Computed values

* orthorhombic bismuth selenide in Pnma, biaxially strained by +1% in the (100) plane: GFN1-xTB (tight binding) volume 25.4 Å³ per atom [measured: unstrained Bi2Se3 (Pnma): volume = 28.11 Å³/atom (diffraction)]
* orthorhombic InSc2N3 in Immm, -3.6% strain applied along the [100] axis: LDA volume 11.2 Å³ per atom